{"formula": "LiYTe2", "sg": "P3m1, No. 156", "xc": "DD-r2SCANH", "calculated lowest direct band-gap energy E_dir [eV]": 3.189}
{"formula": "Cu2GeS2Te", "sg": "Imm2", "xc": "PBEsol", "remark": "doubtful: the gap is so narrow that the bands may be crossed or inverted", "calculated lowest direct band-gap energy E_dir [eV]": 0.177}
{"formula": "Cs3Cl2I", "sg": "P-3m1, No. 164", "xc": "HSEsol", "calculated lowest direct band-gap energy E_dir [eV]": 4.769}
{"formula": "Al3PAs2", "sg": "P3m1", "case": "on the lattice of Al3PSb2", "xc": "HSE06", "calculated lowest direct band-gap energy E_dir [eV]": 1.721}
{"formula": "HgB2C8N8", "sg": "P-3m1, No. 164", "xc": "r2SCANh", "calculated lowest direct band-gap energy E_dir [eV]": 6.041}
{"formula": "SrTa2O6", "sg": "P-31m, No. 162", "xc": "HSE06", "calculated lowest direct band-gap energy E_dir [eV]": 5.979, "lab value": "SrTa2O6 (orthorhombic, Pnma): band gap = 4.4 eV"}
{"formula": "Mg2SiO4", "sg": "I-42d, No. 122", "case": "external pressure of 1.5 GPa", "xc": "DD-r2SCANH", "calculated lowest direct band-gap energy E_dir [eV]": 9.083, "lab value": "Mg2SiO4 (forsterite, Pnma) at ambient pressure: band gap = 8.7 eV (300 K, normal-incidence specular reflectance)"}
{"formula": "wurtzite SiC", "case": "(11-20)-plane biaxial strain: +2.4%", "xc": "GFN1-xTB (tight binding)", "calculated lowest direct band-gap energy E_dir [eV]": 3.941, "lab value": "unstrained SiC (3C, F-43m): smallest direct gap = 6.0 eV (298 K)"}
{"formula": "Al2B3N5", "sg": "I-4m2", "case": "at 10 GPa", "xc": "r2SCAN", "calculated lowest direct band-gap energy E_dir [eV]": 3.876}
{"formula": "Li2ScTlS2Se2", "sg": "P1, No. 1", "case": "-2.25% uniaxial deformation along [010]", "xc": "HSE06", "calculated lowest direct band-gap energy E_dir [eV]": 2.841, "E(ε) − E(0) [meV atom⁻¹]": 0.783, "tension-positive uniaxial stress [GPa]": -0.428}
{"formula": "CsBiS2", "sg": "R-3m", "xc": "HSE06", "calculated lowest direct band-gap energy E_dir [eV]": 2.390, "lab value": "CsBiS2 (β, CsSbS2 type, P21/c): band gap = 1.43 eV"}
{"formula": "Sr2Mn2OSe2F2", "sg": "I4/mmm, No. 139", "xc": "HISS", "calculated lowest direct band-gap energy E_dir [eV]": 4.028, "largest local spin magnetic moment μ_spin [μB]": 4.295}
{"formula": "In4Al4NAs7", "sg": "R3m, No. 160", "case": "external pressure of 1 GPa", "xc": "HISS", "calculated lowest direct band-gap energy E_dir [eV]": 0.356}
{"formula": "CdAl2SeTe3", "sg": "P1, No. 1", "xc": "r2SCAN+D4", "calculated lowest direct band-gap energy E_dir [eV]": 2.161}
{"formula": "YInGe2O7", "sg": "C2, No. 5", "xc": "HSE06", "calculated lowest direct band-gap energy E_dir [eV]": 4.759}
{"formula": "SrC2-I", "xc": "HSE06", "calculated lowest direct band-gap energy E_dir [eV]": 3.826}
{"formula": "Ga2O3", "sg": "P6_3/mmc, No. 194", "xc": "PBEsol", "calculated lowest direct band-gap energy E_dir [eV]": 2.088, "lab value": "Ga2O3 (β, C2/m): smallest direct gap = 4.9 eV (ARPES)"}
{"formula": "Cu2GaAlO4", "sg": "P-3m1", "xc": "HSEsol", "calculated lowest direct band-gap energy E_dir [eV]": 3.852}
{"formula": "CaPb4S5", "sg": "Immm, No. 71", "xc": "r2SCAN", "calculated lowest direct band-gap energy E_dir [eV]": 1.216}
{"formula": "LuTaN2O", "sg": "Ima2, No. 46", "case": "in the LaTaN2O lattice", "xc": "r2SCAN", "calculated lowest direct band-gap energy E_dir [eV]": 2.308}
{"formula": "ZrSSe", "sg": "P2_1/m, No. 11", "case": "(100)-plane biaxial strain: -1.5%", "xc": "rVV10", "calculated lowest direct band-gap energy E_dir [eV]": 0.635}
{"formula": "HfHgS2", "sg": "P3m1", "xc": "TASK", "calculated lowest direct band-gap energy E_dir [eV]": 0.945}
{"formula": "ZnCd4S2Se3", "sg": "R3m, No. 160", "xc": "r2SCAN", "calculated lowest direct band-gap energy E_dir [eV]": 1.052}
{"formula": "AgInGa4S4Se4", "sg": "P-42m, No. 111", "case": "strained +2.25% in shear between [110] and [001]", "xc": "HSE06", "calculated lowest direct band-gap energy E_dir [eV]": 1.673, "E(ε) − E(0) [meV atom⁻¹]": 0.734, "shear stress σs [GPa]": 0.424}
{"formula": "Cd3STe2", "sg": "P63mc", "xc": "mTASK", "calculated lowest direct band-gap energy E_dir [eV]": 1.618}
{"formula": "HP-Bi2O3", "case": "(10-10)-plane biaxial strain: +1.6%", "xc": "r2SCAN", "calculated lowest direct band-gap energy E_dir [eV]": 2.145, "lab value": "unstrained Bi2O3 (β, tetragonal, P-421c): band gap = 2.58 eV"}
{"formula": "ZrRhSb", "sg": "F-43m, No. 216", "case": "(110)-plane biaxial strain: +1.5%", "xc": "HSE06", "calculated lowest direct band-gap energy E_dir [eV]": 2.353}
{"formula": "K2AgIrCl6", "sg": "P-3m1", "case": "+0.5% uniaxial strain along [1-100]", "xc": "LDA", "calculated lowest direct band-gap energy E_dir [eV]": 1.664}
{"formula": "InGaS3", "sg": "P6_3/mmc, No. 194", "xc": "HSE06", "calculated lowest direct band-gap energy E_dir [eV]": 0.873, "lab value": "InGaS3 (P61): band gap = 2.73 eV (imaging spectroscopic ellipsometry)"}
{"formula": "ordered InP0.4Sb0.6", "sg": "Imm2, No. 44", "xc": "HSE06", "calculated lowest direct band-gap energy E_dir [eV]": 0.311}
{"formula": "Li2ZrF6", "sg": "P-31m", "xc": "HSE06", "calculated lowest direct band-gap energy E_dir [eV]": 9.093}
{"formula": "Sn2Ge2STe3", "sg": "R3m, No. 160", "case": "(0001)-plane biaxial strain: -1.5%", "xc": "PBE0", "calculated lowest direct band-gap energy E_dir [eV]": 1.350}